{"formula": "MgVO3", "sg": "Cmcm", "xc": "HSE06, on the structure from r²SCAN+U", "electronic permittivity": 2.99}
{"formula": "Pb3TiO5", "sg": "P21", "xc": "r²SCANh", "electronic permittivity": 4.78, "lowest optical vibration at Γ [cm⁻¹]": 30, "highest vibration at Γ, with the longitudinal shift [cm⁻¹]": 792}
{"formula": "Ni2V2O7 (nickel pyrovanadate)", "sg": "P21/c", "xc": "HSE06, on the structure from r²SCAN+U", "electronic permittivity": 4.45}
{"formula": "Sr4Ti3O10", "sg": "I4/mmm", "experiment": "electronic permittivity 4.7 (powder, infrared reflectivity fit)", "xc": "r2SCAN", "electronic permittivity": 5.09}